| formula | space group | system | method | remark | theoretical minimum direct band gap [eV] | expt. |
|---|---|---|---|---|---|---|
| Ca$_5$OS$_4$ | No. 139 | - | PBEsol | - | 2.057 | - |
| Al4PAs3 | Amm2 | +1.8% shear strain between [001] and [010] | HSE06@PBE | - | 2.018 | - |
| Mg8Se2Te3S3 | Pm | - | PBE | - | 1.720 | - |
| W$_3$MoO$_{12}$ | No. 25 | +1.6% strain applied along the [010] axis | PBE0@PBE | - | 2.594 | - |
| Bi$_3$AsO$_7$ | No. 2 | +1% (001) biaxial strain, out-of-plane dimension fixed | LDA | - | 2.058 | - |
| PbZn5S3Se3 | P3m1 | on the lattice of CdZn5S3Se3 | PBE | - | 1.468 | - |
| GeBi$_2$Sb$_2$Se$_7$ | No. 156 | - | PW91 | - | 0.152 | - |
| MgZn2Te3 | P3m1 | at 2 GPa | HSE06@PBE | - | 2.209 | - |
| zinc-blende cadmium(II) telluride | - | - | PBE+D3(BJ) | - | 0.713 | band gap 1.44 eV |
| Li$_2$LuCl$_5$ | No. 87 | -1.5% strain applied along the [110] axis | WC | - | 4.492 | - |
| InGaPAs | No. 25 | - | PBE0@PBE | - | 1.615 | - |
| NbN | I41md | - | rSCAN | - | 0.876 | - |
| MgGa$_2$GeN$_4$ | No. 25 | biaxial ε$_∥$ = +2%, (001) plane | HSE06@PBE | - | 2.351 | - |
| GaBP$_2$ | No. 156 | +1% (0001) biaxial strain, out-of-plane dimension fixed | LDA | - | 0.960 | - |
| barium metatitanate | No. 20 | - | LAK | - | 2.737 | BaTiO3 (P4mm): smallest direct gap 3.05 eV (298 K, optical absorption) |
| nickel diarsenide | No. 15 | +3% [001] uniaxial strain, lateral dimensions fixed | PBEsol | doubtful: the gap is so narrow that the bands may be crossed or inverted | 0.214 | unstrained NiAs2 (β, rammelsbergite, marcasite type, Pnnm): band gap 0.05 eV (ceramic, approximate thermal gap from 400-500 K data, sintered sample, resistivity versus temperature) |